Calculated properties

At the DFT (r2SCAN) level, NiZnSn2 [P-3m1, No. 164] shows a formation energy of -0.11 eV/atom.

According to EAM (force field), Ni3Ag3Al2 [Pmm2] (-1% biaxial strain in the (001) plane) has an energy relative to the unstrained cell of 1.356 meV/atom and a mean in-plane stress, positive in tension of -1.442 GPa.

According to DFT (PBE), MnFe2Ni9 [Cmmm, No. 65] has a magnetic moment of 1.23 μB/atom.

According to optB86b-vdW, IrCu5 [R-3m] (at 3 GPa) has a density of states within about 0.2 eV of the Fermi level of 0.591 states/eV per atom.

According to DFT (PBE), TaBiI [P3m1, No. 156] has a density of states within about 0.2 eV of the Fermi level of 0.723 states/eV per atom and a mean Fermi velocity of 3.996 10⁵ m/s.

At the DFT (PBEsol) level, NaPtGe3 [I4mm] shows a density of 7.367 g/cm³, a mean distance to the nearest neighbour of 2.626 Å, a lattice constant a of 4.350 Å, a lattice constant c of 10.39 Å and a mean distance from the Na site to its 17 nearest neighbours of 3.380 Å.

According to PET-OMat-S (machine-learned potential), ordered CuAlS1.5Se0.5 [C2, No. 5] has a lowest optical phonon at the zone centre (negative if imaginary) of 67.15 cm⁻¹.

At the DFT (PBEsol) level, Hf3Si3N8 [R3, No. 146] shows a volume of 11.5 Å³/atom.

According to DFT (PBEsol), Ta2NbN3 [P-62m, No. 189] (-1.5% biaxial strain in the (0001) plane) has a density of states within about 0.4 eV of the Fermi level of 0.074 states/eV per atom, an energy relative to the unstrained cell of 12.56 meV/atom and a mean in-plane stress, positive in tension of -13.01 GPa.

At the DFT (r2SCAN) level, Hf5C5O2 [C2/m, No. 12] (remark: doubtful: it includes the strain energy of another functional's geometry) shows a formation energy of -1.52 eV/atom.

At the DFT (LDA) level, ordered Cd0.5Zn0.5S [P-4m2, No. 115] (+1% uniaxial strain along [110]) shows a mean transverse strain of -0.392 %.

According to DFT (PBEsol), Cu3NbS2O2 [Cmm2, No. 35] has a lowest optical phonon at the zone centre (negative if imaginary) of -107.7 cm⁻¹.

At the PET-OMat-S (machine-learned potential) level, niobium phosphide [P6_3/mmc, No. 194] shows a volume of 19.6 Å³/atom.

At the DFT (PBEsol) level, Ru3Co [Imm2] (-1.5% uniaxial strain along [010]) shows a calculated band gap of 0.00 eV.

At the MACE-MPA-0 (machine-learned potential) level, cobalt disulfide [Pa-3, No. 205] shows a volume of 13.5 Å³/atom. In the lab, it shows a volume of 14.16 Å³/atom (295 K, diffraction).

According to DFT (PBE), GeHfO4 [Cmmm, No. 65] has an electron effective mass of 0.36 m_e.

At the SevenNet-l3i5 (machine-learned potential) level, La2TiRuO6 [P4/mmm, No. 123] shows a lowest optical phonon at the zone centre (negative if imaginary) of -203.4 cm⁻¹.

According to DFT (LDA), a 2D form of aluminum monotelluride has a mean in-plane Young's modulus of the sheet of 21.75 N/m.

At the DFT (LDA) level, Ge2Sc2Te5 [P-3m1, No. 164] (-1% biaxial strain in the (0001) plane) shows a volume of 26.2 Å³/atom.

According to PET-OMat-S+D3(BJ) (machine-learned potential), Cd2HgTe3 [I-4m2] has a shear modulus (Hill average) of 10.04 GPa, a Young's modulus (Hill average) of 27.67 GPa, an elastic constant C11 of 56.06 GPa, an elastic constant C12 of 23.61 GPa, an elastic constant C13 of 34.40 GPa and an elastic constant C33 of 44.46 GPa.

According to PBE+SOC, cubic perovskite BaMoO3 (+1% biaxial strain in the (110) plane) has a density of states within about 0.2 eV of the Fermi level of 0.382 states/eV per atom.

According to RPBE, MoO3 [Pna21] (+0.75% shear strain between [001] and [010]) has an electron effective mass of 0.44 m_e.

According to r²SCAN+rVV10, Pb2SSe [P4/nmm] has a lowest optical phonon at the zone centre (negative if imaginary) of 13.49 cm⁻¹.

At the DFT (PBE) level, ordered In0.2Ga0.6Al0.2Sb [Imm2, No. 44] (remark: doubtful) shows a shear modulus (Hill average) of 23.71 GPa, a Young's modulus (Hill average) of 60.21 GPa, a Poisson's ratio (Hill average) of 0.270, a Vickers hardness (empirical estimate) of 3.581 GPa, a longitudinal speed of sound in a polycrystal of 3.845 km/s and a transverse speed of sound in a polycrystal of 2.160 km/s.

At the PW91 level, Pb3Si5 [Amm2] shows a density of states within about 0.2 eV of the Fermi level of 0.227 states/eV per atom.

At the DFT (PBE) level, MgCaF4 [Cmmm, No. 65] shows a volume of 13.8 Å³/atom.

At the DFT (PBEsol) level, InBSb2 [P3m1, No. 156] (at 6 GPa) shows a density of states within about 0.2 eV of the Fermi level of 0.447 states/eV per atom and a mean Fermi velocity of 7.760 10⁵ m/s.

At the DFT (PBEsol) level, hcp osmium (+2% uniaxial strain along [11-20]) shows a density of states within about 0.2 eV of the Fermi level of 0.579 states/eV per atom, a mean Fermi velocity of 7.874 10⁵ m/s, an energy relative to the unstrained cell of 10.66 meV/atom and a uniaxial stress, positive in tension of 12.17 GPa.

At the PET-MAD-S 1.6 (machine-learned potential) level, Ga3AlSb4 [Amm2] shows a volume of 29.1 Å³/atom.

At the SevenNet-l3i5 (machine-learned potential) level, Ta2GeC [P3m1] shows a shear modulus (Hill average) of 24.56 GPa, a Young's modulus (Hill average) of 69.49 GPa, an elastic constant C11 of 162.7 GPa, an elastic constant C12 of 90.40 GPa, an elastic constant C13 of 127.8 GPa and an elastic constant C33 of 282.9 GPa.

At the Stillinger-Weber (force field) level, ordered CdS0.5Se0.5 [R3m, No. 160] (at 3 GPa) shows a volume of 25.0 Å³/atom.

At the DFT (PBEsol) level, TaNbP2 [P-6m2] shows a bulk modulus of 193 GPa.